Simulation summary

potassium telluride [Fm-3m], pressurized to 2 GPa by DFT (PBEsol) => volume per atom 40 Å³ per atom [experiment: K2Te (Fm-3m) at ambient pressure: volume 46.50 Å³/atom (diffraction)]